formula; space group; measured; method; remark; result
K2Cd(CN)4; Fd-3m; -; B3LYP; -; "isotropic shear modulus 3.80 GPa; isotropic Young's modulus 10.5 GPa; isotropic Poisson's ratio 0.382; elastic constant C11 20.9 GPa; elastic constant C12 11.7 GPa; elastic constant C13 11.7 GPa"
W5B21; P63/m; -; PBE0; perhaps far from converged in the k-mesh; "isotropic shear modulus 266 GPa; isotropic Young's modulus 619 GPa; isotropic Poisson's ratio 0.161"
body-centered cubic Ba; -; shear modulus = 4.9 GPa (bcc), Young's modulus = 12.4 GPa (BCC, 298 K), Poisson's ratio = 0.28 (bcc), C11 = 12.6 GPa (single crystal), C12 = 8 GPa (single crystal); revTPSS; -; "isotropic shear modulus 5.96 GPa; isotropic Young's modulus 14.5 GPa; isotropic Poisson's ratio 0.219; elastic constant C11 11.9 GPa; elastic constant C12 7.0 GPa; elastic constant C13 7.0 GPa"
D024 TiNi3; -; -; revPBE; -; "isotropic shear modulus 94.4 GPa; isotropic Young's modulus 241 GPa; isotropic Poisson's ratio 0.278; elastic constant C11 318 GPa; elastic constant C12 123 GPa; elastic constant C13 102 GPa"
portlandite Ca(OH)2; -; shear modulus = 20.9 GPa (single crystal, Brillouin scattering), Young's modulus = 51.4 GPa (single crystal, Brillouin scattering), Poisson's ratio = 0.225 (portlandite, polycrystal average from single-crystal elastic constants, Brillouin spectroscopy), C11 = 99.28 GPa (portlandite), C12 = 30.2 GPa (single crystal, Brillouin scattering), C13 = 8.4 GPa (single crystal, Brillouin scattering); RPBE; -; "isotropic shear modulus 10.9 GPa; isotropic Young's modulus 25.9 GPa; isotropic Poisson's ratio 0.183; elastic constant C11 79.2 GPa; elastic constant C12 22.7 GPa; elastic constant C13 0.4 GPa"
layered perovskite Sr2RuO4; -; shear modulus = 66.79 GPa (single crystal, 295 K), C11 = 232 GPa (single crystal, 300 K, resonant ultrasound spectroscopy), C12 = 106 GPa (single crystal, 300 K, resonant ultrasound spectroscopy), C13 = 71 GPa (300 K, resonant ultrasound spectroscopy); r2SCAN0; -; "isotropic shear modulus 82.2 GPa; isotropic Young's modulus 209 GPa; isotropic Poisson's ratio 0.273; elastic constant C11 328 GPa; elastic constant C12 77.8 GPa; elastic constant C13 74.6 GPa"
YNi2B2C; I4/mmm; C11 = 294 GPa (300 K, ultrasound), C12 = 157 GPa (300 K, ultrasound), C13 = 125 GPa (single crystal, 300 K, resonant ultrasound spectroscopy); revTPSS; -; "isotropic shear modulus 80.7 GPa; isotropic Young's modulus 213 GPa; isotropic Poisson's ratio 0.320; elastic constant C11 299 GPa; elastic constant C12 151 GPa; elastic constant C13 149 GPa"
V2GeC; P63/mmc; -; MS2; -; "isotropic shear modulus 112 GPa; isotropic Young's modulus 283 GPa; isotropic Poisson's ratio 0.267; elastic constant C11 311 GPa; elastic constant C12 132 GPa; elastic constant C13 158 GPa"
alpha-AgGaO2; #166; -; revTPSS; -; "isotropic shear modulus 40.6 GPa; isotropic Young's modulus 112 GPa; isotropic Poisson's ratio 0.377; elastic constant C11 241 GPa; elastic constant C12 85.4 GPa; elastic constant C13 81.8 GPa"
BeAl2O4; Pnma; shear modulus = 160 GPa (chrysoberyl, single crystal, 298 K, isotropic average), Young's modulus = 446 GPa, Poisson's ratio = 0.3; revPBE; -; "isotropic shear modulus 140 GPa; isotropic Young's modulus 343 GPa; isotropic Poisson's ratio 0.221; elastic constant C11 385 GPa; elastic constant C12 111 GPa; elastic constant C13 92.1 GPa"
ScAlO3 perovskite; Pnma; shear modulus = 140 GPa (perovskite, isotropic aggregate value); DFT (PBEsol); -; "isotropic shear modulus 123 GPa; isotropic Young's modulus 312 GPa; isotropic Poisson's ratio 0.263; elastic constant C11 444 GPa; elastic constant C12 154 GPa; elastic constant C13 139 GPa"
omega-WB2; -; -; vdW-DF-cx; -; "isotropic shear modulus 226 GPa; isotropic Young's modulus 553 GPa; isotropic Poisson's ratio 0.221; elastic constant C11 601 GPa; elastic constant C12 152 GPa; elastic constant C13 194 GPa"